Task: estimate the LDA result for the thallium chloride TlCl [No. 63].
Answer: calculated electronic band gap 2.14 eV
Experiment gives TlCl (Pm-3m) a band gap of 3.2 eV (single crystal, luminescence excitation spectra).